{"formula": "NbRh", "sg": "Pmma", "measured": "volume 15.25 Å³/atom (diffraction)", "xc": "DFT (PBEsol)", "volume per atom [Å³ per atom]": 15.4}
{"formula": "ZrPtSi2", "sg": "Pmn2_1", "xc": "DFT (PBE)", "lattice parameter a [Å]": 4.091, "cell parameter along the b axis [Å]": 5.822, "lattice parameter c [Å]": 5.350, "ρ [g/cm^3]": 8.925, "mean distance to the closest neighbouring atom [Å]": 2.594, "minimum first-shell distance around Zr [Å]": 2.786}
{"formula": "Si3GeC2", "sg": "Cc", "case": "+1.2% biaxial strain in the (001) plane", "xc": "DFT-LDA", "calculated band gap [eV]": 0.21}
{"formula": "orthorhombic MgSiN2", "sg": "Pna2_1", "xc": "PET-OMat-S (machine-learned potential)", "volume per atom [Å³ per atom]": 10.9}
{"formula": "V6CN2", "sg": "P312", "xc": "vdW-DF-cx", "remark": "doubtful: it includes the strain energy of another functional's geometry", "enthalpy of formation [eV per atom]": -1.06}
{"formula": "CoNi2Cu", "sg": "P2/m", "case": "(010) in-plane biaxial strain of -2.4%", "xc": "DFT (PBEsol)", "remark": "doubtful", "mean in-plane normal stress in the tension-positive convention [GPa]": -10.87}
{"formula": "Zn3Cd", "sg": "I4/mmm", "xc": "AM05", "volume per atom [Å³ per atom]": 15.4}
{"formula": "Sb", "sg": "Im-3m", "xc": "WC", "DOS near E_F (about ±0.4 eV) [states/eV per atom]": 0.631}
{"formula": "Cu2InSn", "sg": "P4/mmm", "xc": "DFT (PBE)", "calculated band gap [eV]": 0.00}
{"formula": "spinel Y2CdS4", "case": "biaxially strained by +1% in the (001) plane, cell otherwise fixed", "xc": "DFT-LDA", "remark": "doubtful: the differences between the cells may be largely numerical noise or rounding", "electron band mass [m₀]": 0.20}
{"formula": "PbMgS2", "sg": "P3m1", "xc": "rev-vdW-DF2", "ρ [g/cm^3]": 4.360, "mean distance to the closest neighbouring atom [Å]": 2.549, "lattice parameter a [Å]": 4.091, "lattice parameter c [Å]": 7.769, "Mg-site bond length averaged over the 4 nearest neighbours [Å]": 2.474}
{"formula": "HgZn5Se6", "sg": "Pm", "xc": "r2SCAN meta-GGA", "hole effective mass (harmonic mean over directions) [m₀]": 0.273}
{"formula": "MgZnS2", "sg": "P4/mmm", "xc": "DFT (PBE)", "volume per atom [Å³ per atom]": 17.3}
{"formula": "GeSn5N8", "sg": "F-43m", "xc": "DFT (PBEsol)", "remark": "doubtful", "hole effective mass (harmonic mean over directions) [m₀]": 0.736}
{"formula": "cubic perovskite PbSnO3", "xc": "PBE+U", "G_VRH [GPa]": 80.10, "VRH-averaged elastic modulus E [GPa]": 203.2, "elastic constant C11 [GPa]": 260.5, "elastic constant C12 [GPa]": 88.92, "elastic constant C44 [GPa]": 76.53}
{"formula": "SnGeSe2", "sg": "Pmn2_1", "xc": "rev-vdW-DF2", "enthalpy of formation [eV per atom]": -0.35}
{"formula": "KTaO3", "sg": "R-3", "measured": "KTaO3 (perovskite, Pm-3m): band gap 3.6 eV", "xc": "HSE06@PBE", "calculated band gap [eV]": 6.43}
{"formula": "GaAlNBi", "sg": "Pmm2", "xc": "PET-MAD-S 1.6 (machine-learned potential)", "enthalpy of formation [eV per atom]": -0.13}
{"formula": "CsCu2Cl3", "sg": "Cmcm", "measured": "CsCu2Cl3 (Cmcm): optical gap 4.33 eV (film, 90 K, optical absorption)", "xc": "HSE03", "calculated minimum direct energy gap [eV]": 3.497}
{"formula": "SnSiO4", "sg": "F-43m", "xc": "SevenNet-0+D3(BJ) (machine-learned potential)", "volume per atom [Å³ per atom]": 22.7}
{"formula": "SnSiS4", "sg": "I-4", "xc": "DFT-LDA", "remark": "doubtful", "hole effective mass (harmonic mean over directions) [m₀]": 0.674}
{"formula": "Ni5Ge3", "sg": "C2/c", "xc": "PET-OMAD-S (machine-learned potential)", "volume per atom [Å³ per atom]": 12.0}
{"formula": "In4Sb3I3", "sg": "P2/m", "case": "(001) in-plane biaxial strain of -1.5%", "xc": "DFT (PBEsol)", "N(E_F) [states/eV per atom]": 0.317, "strain energy [meV per atom]": 2.140, "mean in-plane normal stress in the tension-positive convention [GPa]": -0.715}
{"formula": "In2GaAlAs4", "sg": "Cm", "xc": "DFT (PBEsol)", "ρ [g/cm^3]": 5.106, "mean distance to the closest neighbouring atom [Å]": 2.499, "lattice parameter a [Å]": 13.81, "cell parameter along the b axis [Å]": 4.162, "lattice parameter c [Å]": 7.195, "conventional unit cell angle β [deg]": 100.1}